Calculated properties

[r²SCAN] Zn6Te5O in Pm: volume = 25.4 Å³ per atom
[r2SCAN+D4] Ga₂AgCuBr₈ in C2, monoclinic: volume = 30.3 Å³ per atom
[PET-OMat-S (machine-learned potential)] Re₃Si₄ in I4/mmm, tetragonal: volume = 13.3 Å³ per atom
[PET-OMAD-S+D3(BJ) (machine-learned potential)] HP1-SiS2 in P21/c: volume = 20.9 Å³ per atom; vs observed: SiS2 (I-42d): volume 21.34 Å³/atom (diffraction)
[r²SCAN] HfZr4VN6 in P3m1 (remark: not the ground state; doubtful): volume = 11.4 Å³ per atom
[rev-vdW-DF2] ReB2-type ruthenium diboride in P6₃/mmc, hexagonal, +2% strain applied along the [0001] axis: volume = 9.0 Å³ per atom; vs observed: unstrained RuB2 (Pmmn): volume 8.97 Å³/atom (diffraction)
[GGA-PBEsol] Al₃GaAu₄ in P4/mmm, tetragonal: volume = 16.3 Å³ per atom
[HSE] AuCo₃Ca₂ in R3̄m, rhombohedral, -1% isotropic strain within the (101̄0) plane: volume = 18.3 Å³ per atom
[WC] GaAl3As3Sb in Cm: volume = 24.8 Å³ per atom
[GGA-PBEsol] CuNiSr₂Sb₂ in P6̄m2, hexagonal, -1.2% isotropic strain within the (0001) plane: volume = 24.5 Å³ per atom
[GGA-PBEsol] GaInTe₂ in I4/mcm, tetragonal, -0.5% strain applied along the [100] axis: volume = 28.4 Å³ per atom
[r2SCAN+D4] RbO₂Cl in Cmcm, orthorhombic, -1% isotropic strain within the (001) plane: volume = 19.4 Å³ per atom